the francium lanthanum oxide FrLaO2 in R-3m, #166 was studied in r²SCAN, where its volume equals 22 Å³/atom.
Within r2SCAN+rVV10, Y2SbO2 in I4/mmm, #139 is found to have a width of the clear window above the lowest plasmon of 0.63 eV, a width of the hyperbolic range of photon energy of 1.95 eV, a chroma C* of 51, a lightness L* of 68, a redness a* of 29 and a yellowness b* of 42.
Fe3Mo2S3 in Imm2 was studied in r²SCAN, where its formation energy equals 0.0 eV/atom.
In the lab, SrZn2P2 (P-3m1) shows an optical gap of 1.7 eV (an indirect gap, at an unstated temperature, from a diffuse-reflectance Tauc plot, on a powder). the strontium zinc phosphide SrZn2P2 in P-3m1, #164 was studied in an optimally tuned hybrid with spin-orbit coupling, where its calculated band gap equals 1.5 eV.
In the lab, BaMg(CO3)2 (R32) shows a volume of 12.21 Å³/atom (diffraction). Within GGA-PBEsol, BaMg(CO3)2 in R-3, #148 is found to have a volume of 12 Å³/atom.
Dion–Jacobson layered perovskite CsBa2Ta3O10 was studied in r²SCAN, where its electrons' least distance to the next band, among the states near their edge equals 0.70 eV, its holes' least distance to the next band, among the states near their edge equals 0.00 eV, its distance from the electrons' edge to the other spin's equals 0.00 eV and its distance from the holes' edge to the other spin's equals 0.00 eV.
Within DD-r2SCANH, the magnesium titanium fluoride MgTiF6 in Fm-3m, #225 is found to have an excess of the least direct gap over the band gap by DD-r2SCANH of 0.00 eV.
the potassium mercury iodide K2HgI4 in P-4m2, #115 was studied in HSE, where its calculated band gap equals 1.7 eV.